Calculated properties

Task: estimate the DFT-PBEsol result for GaIn4P2Sb3 [Cm].
Answer: calculated band gap 0.00 eV

Q: What does DFT-HSE06 give for the (100) facet of CaNiGe [P4/nmm, tetragonal] (12.4 Å film)?
A: The calculated band gap is 0.00 eV.

Q: What does DFT-r2SCAN give for the (101) facet of Ca$_5$Pd$_4$Au [P4/mmm, tetragonal] (13.7 Å film)?
A: The calculated band gap is 0.00 eV.

Q: What does DFT-r2SCAN give for the (001) facet of Sr$_2$Pb [Pnma, orthorhombic] (5.0 Å film)?
A: The calculated band gap is 0.00 eV.

Q: What does r2SCAN+SOC give for the (100) facet of BaPd$_2$SnSb [P4/nmm, tetragonal] (7.0 Å film)?
A: The calculated band gap is 0.00 eV.

Task: estimate the DFT-HSE06 result for the (100) facet of Sc$_5$SbSe$_4$ [Immm, orthorhombic] (11.0 Å film).
Answer: calculated band gap 0.00 eV

Task: estimate the DFT-PBEsol result for Pt$_3$NiAl$_5$ [P3m1, trigonal].
Answer: calculated band gap 0.00 eV

Q: What does DFT-HSE06 give for the (11-20) surface of YScAsTe [R3m] (4.0 Å film)?
A: The calculated band gap is 0.00 eV.

Task: estimate the DFT-PBEsol result for the (010) facet of RuNi$_5$ [Pmmn, orthorhombic] (7.5 Å film).
Answer: calculated band gap 0.00 eV

Task: estimate the DFT-HSE06 result for the (10-10) facet of AuAg$_5$ [P-62m, hexagonal] (17.1 Å film).
Answer: calculated band gap 0.00 eV

Q: What does HSE06+D3(BJ) give for Sb$_2$SSe$_2$ [Cm, monoclinic]?
A: The calculated band gap is 0.70 eV.
Experimentally, Sb2SSe2 (alloy, Pnma) has a band gap of 1.25 eV (nanostructure, optical absorption).

Q: What does DFT-PBEsol give for PbSnSTe [P2$_1$/m, monoclinic]?
A: The calculated band gap is 0.47 eV.

Q: What does DFT-HSE06 give for GaSi$_3$C$_3$N [Pm, monoclinic]?
A: The calculated band gap is 3.62 eV.

Q: What does DFT-r2SCAN give for Fr$_2$HCl [R-3m, rhombohedral]?
A: The calculated band gap is 3.12 eV.

Task: estimate the r2SCAN+SOC result for the (001) surface of Sr2Pd [Pnma] (14.5 Å film).
Answer: calculated band gap 0.00 eV

Q: What does optPBE-vdW give for Co$_2$Ag$_2$Cu$_3$ [C2/m, monoclinic]?
A: The calculated band gap is 0.00 eV.